Simulation summary

Compound; Space group; Method; Average volume per atom [Å³ per atom]; observed
La2PdPtZn; No. 11; r²SCAN; 23.8; -
Ti6MoIn; R-3m; r²SCAN; 17.6; -
Ta12Sn3As; No. 47; r²SCAN; 18.1; -
CsK2VCl6; No. 146; r²SCAN+U+rVV10; 32.0; -
Pd6B; No. 70; r²SCAN; 14.0; -
Ca2Pd5Bi3; No. 36; r²SCAN; 21.6; -
Cs2PuO2Cl4; No. 12; r²SCAN+U; 30.0; volume 29.50 Å³/atom (141 K, diffraction)
Ca4AlSn8; Pmm2; r²SCAN; 27.9; -
ZrCoZn2; No. 59; r²SCAN; 15.2; -
Ni3Ru2Ir4; No. 12; r²SCAN; 12.9; -
Rb6CaO4; No. 186; r²SCAN; 22.9; -
Cs2Na12S7; No. 147; r²SCAN; 23.9; -
CoIrSn4; No. 123; r²SCAN; 20.4; -
Tl2ReOCl5; No. 107; r²SCAN+rVV10; 24.6; -
C13H19N3S2; P-1; r²SCAN+rVV10; 9.5; -
Sr2YNi2AlO7; No. 46; r²SCAN+U; 12.8; -